Calculated properties

formula & symmetry & case & functional & remark & result & measured \\
\hline
GaPO4 & I-4 & +1.5% uniaxial strain along [110] & PBEsol+D3 & - & volume 13.6 Å^3/atom & unstrained GaPO4 (P3121): volume 12.74 Å³/atom (293 K, diffraction) \\
NbTe$_{2}$ (niobium ditelluride) & R3m & - & mBEEF & - & density of states N(E) averaged over approximately E$_{F}$ ± 0.2 eV 0.905 states/eV per atom; ⟨v$_{F}$⟩ 2.666 10⁵ m/s & - \\
MgCu$_{2}$GeSe$_{3}$Te & Cm & - & r²SCAN & - & electron effective mass 0.09 m₀ & - \\
Heusler NbCo2Al & Fm-3m & - & PBEsol+DMFT & - & largest screened d-shell local moment in the paramagnetic phase 0.579 μ_B; max. d-shell μ$_{inst}$ 1.709 μ_B; effective mass enhancement 2.085 & - \\
MgZnSe2 & R-3m & - & PBEsol & - & computed minimum vertical band gap 0.621 eV & - \\
ScRhIr$_{2}$ & P4/mmm & - & r²SCAN & without LO-TO splitting & highest-frequency Γ mode without LO–TO splitting 252 1/cm & - \\
Al$_{2}$PAs & P$\bar{4}$m2 & under uniaxial strain of -1.2% in the [001] direction & r²SCAN & - & energy relative to the unstrained structure 0.847 meV per atom; σ$_{uniaxial}$ (tensile > 0) -1.023 GPa & - \\
HfTiTe$_{4}$ & I$\bar{4}$m2 & - & optB88-vdW & - & density of states N(E) averaged over approximately E$_{F}$ ± 0.4 eV 0.642 states/eV per atom & - \\
Ta$_{2}$CrCo & Fm$\bar{3}$m & - & HSE06 & - & computed band gap 0.00 eV & - \\
La$_{2}$Ag$_{2}$O$_{5}$ & C2/m & 4 GPa & r²SCAN & - & volume 14.6 Å^3/atom & - \\
TiNbAlC & P$\bar{3}$m1 & - & r²SCAN & - & density of states N(E) averaged over approximately E$_{F}$ ± 0.2 eV 0.285 states/eV per atom & - \\
cubic magnesium silicide & - & - & r²SCAN & - & lowest Γ-point phonon frequency excluding acoustic modes (imaginary reported as negative) 266.5 1/cm; average lattice thermal conductivity at 300 K 13.00 W/(m·K); average lattice thermal conductivity of the isotopically pure crystal at 300 K 14.13 W/(m·K) & thermal conductivity 7.9 W/(m K) (298 K, lattice part) \\
CaCd$_{2}$Ga$_{2}$N$_{4}$ & Cm & - & LMBJ & - & computed minimum vertical band gap 1.254 eV & - \\
YGe$_{2}$ & I4/mmm & - & PET-OMAD-S (machine-learned potential) & without LO-TO splitting & highest-frequency Γ mode without LO–TO splitting 275 1/cm & - \\
Zr$_{2}$CuSn & P4/mmm & - & SevenNet-l3i5 (machine-learned potential) & - & volume 19.9 Å^3/atom & - \\
MnRh$_{2}$Al$_{3}$ & P4/mmm & (110) plane strained biaxially by +3%, remaining dimensions unchanged & r²SCAN & without LO-TO splitting & highest-frequency Γ mode without LO–TO splitting 367 1/cm & - \\
ZrNiCuAl & F$\bar{4}$3m & (001) in-plane biaxial strain of -0.75% & MS-PBEl & - & density of states N(E) averaged over approximately E$_{F}$ ± 0.2 eV 0.440 states/eV per atom; ⟨v$_{F}$⟩ 3.877 10⁵ m/s; energy relative to the unstrained structure 0.918 meV per atom; ⟨σ$_{∥}$⟩ (tension positive) -1.279 GPa & - \\
L12 PtPd$_{3}$ & - & (001) in-plane biaxial strain of -1% & HSE06 & - & computed band gap 0.00 eV & - \\
Ti2ZnGe3 & Amm2 & - & HSE06 & - & density of states N(E) averaged over approximately E$_{F}$ ± 0.2 eV 0.377 states/eV per atom; Voigt–Reuss–Hill shear modulus 79.27 GPa; polycrystalline Young's modulus (Hill) 195.4 GPa; polycrystalline Poisson's ratio ν (Hill average) 0.233; speed of sound (longitudinal, polycrystalline) 5.814 km/s; shear sound speed (polycrystalline) 3.432 km/s & - \\
Ca2CdSeO6 & R-3 & - & r2SCAN+D3(BJ)-ATM & - & static relative permittivity 17.2 & - \\
Sr$_{2}$Sc$_{2}$O$_{5}$ & C2/m & - & SevenNet-0 (machine-learned potential) & - & heat of formation -3.19 eV atom⁻¹ & - \\
Al$_{5}$As$_{2}$Sb$_{3}$ & I$\bar{4}$m2 & lattice fixed to that of Ga$_{5}$As$_{2}$Sb$_{3}$ & HSE06 & - & computed band gap 1.66 eV & - \\
Ga$_{3}$PAsSb & P3m1 & - & PET-MAD-S 1.6 (machine-learned potential) & - & Voigt–Reuss–Hill shear modulus 38.45 GPa; polycrystalline Young's modulus (Hill) 95.52 GPa; C11 116.8 GPa; C12 35.60 GPa; C13 29.84 GPa; C33 132.1 GPa & - \\
LaTiAu$_{2}$Ga & I$\bar{4}$m2 & - & PET-MAD-S 1.6 (machine-learned potential) & - & C44 32.32 GPa; polycrystalline Poisson's ratio ν (Hill average) 0.375; speed of sound (longitudinal, polycrystalline) 3.782 km/s; shear sound speed (polycrystalline) 1.692 km/s; Debye temperature Θ$_{D}$ from the average sound velocity 205.4 K & - \\